First-principles data

Within PBEsol, rhombohedral BiCaF₆ in R-3 is found to have an atomic volume of 19 Å^3/atom.
Within r2SCAN+D3(BJ), monoclinic zirconium trisulfide in P2₁/m is found to have an atomic volume of 21 Å^3/atom.
Within rVV10, monoclinic tritin tetroxide in P2₁/c is found to have an atomic volume of 17 Å^3/atom.
trigonal Bi₂GaIn in P3m1 was studied in r2SCAN, where its atomic volume equals 35 Å^3/atom.
tetragonal Pt₃Ru in P4/nmm (under 2.5 GPa pressure) was studied in PBEsol, where its atomic volume equals 14 Å^3/atom.
Ba2IrAuIn4 in Amm2 was studied in r2SCAN, where its atomic volume equals 28 Å^3/atom.
In2CdS4 in Fd-3m was studied in PBEsol, where its atomic volume equals 23 Å^3/atom. In experiments on In2CdS4 (Fd-3m), the volume is 22.48 Å³/atom (diffraction).
triclinic C₃H₂₀Cl₂N₂O₅Pt in P-1 (under 2 GPa pressure) was studied in r2SCAN+rVV10, where its atomic volume equals 8 Å^3/atom. When C3H20Cl2N2O5Pt (P-1) at ambient pressure is measured, the volume is 9.32 Å³/atom (150 K, diffraction).
Within PET-OMat-S (machine-learned potential), Ti4Al in I4/mmm is found to have an atomic volume of 17 Å^3/atom.
Within HSE06, orthorhombic AsCLu₃ in Cmcm is found to have an atomic volume of 20 Å^3/atom.
trigonal Mo₃Nb₄V₂ in P-3m1 was studied in SevenNet-l3i5 (machine-learned potential), where its atomic volume equals 16 Å^3/atom.
Within SevenNet-0+D3(BJ) (machine-learned potential), monoclinic C₂H₄O₂SSe in Pc (uniaxially strained by -3% along [010]) is found to have an atomic volume of 12 Å^3/atom. Experimentally, unstrained C2H4O2SSe (Pc) has a volume of 11.87 Å³/atom (173 K, diffraction).
Within r2SCAN, LiCa2AgCl6 in R3 is found to have an atomic volume of 25 Å^3/atom.
CaCuBi in Pnma was studied in PET-OMat-S (machine-learned potential), where its atomic volume equals 24 Å^3/atom.
orthorhombic N₂Ti₃V in Imma was studied in r2SCAN, where its atomic volume equals 12 Å^3/atom.
Within LDA, trigonal Ir₂NiSi₂ in P-3m1 is found to have an atomic volume of 13 Å^3/atom.
Within r2SCAN+D3(BJ), monoclinic C₅H₄N₂Se₂ in P2₁/m (under 1.5 GPa pressure) is found to have an atomic volume of 11 Å^3/atom.
Within PET-OMat-S (machine-learned potential), tetragonal CuFe₄Sc₅ in P4/mmm is found to have an atomic volume of 16 Å^3/atom.
Within PBEsol+D3, hexagonal As₂Ga₂Sr in P6₃/mmc is found to have an atomic volume of 24 Å^3/atom.
orthorhombic Cu₂NbNi₂Rh in Imm2 was studied in HISS, where its atomic volume equals 12 Å^3/atom.
Within PBEsol, NiCo3B2 in Fmm2 is found to have an atomic volume of 8 Å^3/atom.
Within HISS, tetragonal Al₅Co₄Ta in P4/mmm (under biaxial strain of -0.5% in the (001) plane) is found to have an atomic volume of 12 Å^3/atom.
trigonal NbNi₂TiZn₂ in P-3m1 (under biaxial strain of -0.75% in the (0001) plane) was studied in PBEsol, where its atomic volume equals 13 Å^3/atom.
Within r2SCAN, orthorhombic Ga₃TiW₂ in Cmmm is found to have an atomic volume of 15 Å^3/atom.